Computed values

DFT-LDA run on TiSe (No. 62) finished: V/N = 16.5 Å^3/atom; vs expt.: volume 17.56 Å³/atom (diffraction)
r2SCAN meta-GGA run on Ga4AlN4As (No. 119), 10 GPa finished: mean density of states in a window of roughly ±0.2 eV centred on EF = 0.064 states/eV per atom
r2SCAN+D3(BJ)-ATM+SOC run on In2AlGaSSe3 (No. 8) finished: enthalpy of formation = -0.75 eV per atom
r2SCAN meta-GGA run on Sc3Pd2Mg (P4/mmm), on the lattice of Sc3Pd2Zn finished: Drude plasma energy ħω_p averaged over directions = 4.684 eV, ab-plane unscreened plasma frequency = 5.242 eV, Drude plasma energy ħω_p along the c axis = 3.296 eV, orientationally averaged ρλ figure of merit = 11.45 10⁻¹⁶ Ω m², product of resistivity and electron mean free path in the ab plane = 9.400 10⁻¹⁶ Ω m², product of resistivity and electron mean free path along the c direction = 20.28 10⁻¹⁶ Ω m²
PET-OMAD-S (machine-learned potential) run on CaAg2Ge (No. 166) (remark: without LO-TO splitting) finished: highest-frequency Γ mode without LO–TO splitting = 206 cm^-1
PET-OMat-S (machine-learned potential) run on YScCuAg (F-43m) finished: V/N = 20.8 Å^3/atom
r2SCAN meta-GGA run on LuTaSe4 (No. 13), uniaxial strain ∥ [010]: -3% finished: lowest zone-center optical phonon frequency (negative if imaginary) = 52.98 cm^-1
r2SCAN meta-GGA run on Zr2PdAuCu2In2 (P-4m2) finished: electrical resistivity at 300 K = 20.9 micro-ohm cm
HSE06 hybrid DFT run on Sb2SO6 (No. 15) finished: calculated lowest direct bandgap = 4.535 eV
PET-OMat-S (machine-learned potential) run on Cu2CoSiS4 (No. 7) (remark: not the ground state) finished: enthalpy of formation = -0.41 eV per atom
r2SCAN+rVV10 run on BiAsTe3 (No. 8) finished: harmonic mean of the directional hole effective masses = 0.284 m_e
PET-MAD-S 1.6+D3(BJ) (machine-learned potential) run on La2SeF2Cl2 (R-3m) finished: enthalpy of formation = -3.40 eV per atom
SevenNet-0 (machine-learned potential) run on AgIBr6 (No. 225) finished: enthalpy of formation = -0.14 eV per atom
BEEF-vdW run on BaIn2Se4 (No. 97) finished: V/N = 33.2 Å^3/atom
LAK run on MgHfAu2 (No. 225) finished: calculated E_gap = 0.00 eV
r2SCAN meta-GGA run on B4N2PAs (No. 156) finished: enthalpy of formation = -0.14 eV per atom
SevenNet-0+D3(BJ) (machine-learned potential) run on LaYTa2O8 (No. 3), (001) biaxial strain, ε = +2.4% finished: V/N = 13.5 Å^3/atom
HISS run on KAgC2 (No. 123), (110) biaxial strain, ε = -0.75% finished: calculated lowest direct bandgap = 3.969 eV, elastic strain energy = 1.405 meV per atom, average of the two in-plane principal stresses (tension taken as positive) = -1.256 GPa
PET-OMat-S (machine-learned potential) run on Sr3Mg2Cu2As4 (No. 164) finished: lowest zone-center optical phonon frequency (negative if imaginary) = 52.01 cm^-1, orientation-averaged phonon thermal conductivity at 300 K = 3.642 W m⁻¹ K⁻¹, κ_lat ⊥ c at 300 K = 4.056 W m⁻¹ K⁻¹, c-axis phonon thermal conductivity κph at T = 300 K = 2.814 W m⁻¹ K⁻¹, mean phonon thermal conductivity κph at 300 K, excluding phonon-isotope scattering = 3.674 W m⁻¹ K⁻¹
MS1 run on Sc2InYN4 (No. 166) finished: harmonic mean of the directional hole effective masses = 0.425 m_e
MACE-MPA-0 (machine-learned potential) run on Al4N3P (P3m1) finished: G_VRH = 73.36 GPa, E_Hill = 188.9 GPa, stiffness matrix element C11 = 236.9 GPa, stiffness matrix element C12 = 94.77 GPa, stiffness matrix element C13 = 99.02 GPa, stiffness matrix element C33 = 279.1 GPa
SevenNet-0+D3(BJ) (machine-learned potential) run on SrGeP2 (No. 122) (remark: doubtful: it relaxed to a cell whose proportions differ from the given one's by over 8%) finished: enthalpy of formation = -0.61 eV per atom
PET-MAD-S 1.6 (machine-learned potential) run on LaCu2B2C (No. 139) finished: lowest zone-center optical phonon frequency (negative if imaginary) = 123.0 cm^-1
DFT-LDA run on Ir2PdCd3 (No. 65) finished: mean density of states in a window of roughly ±0.2 eV centred on EF = 0.570 states/eV per atom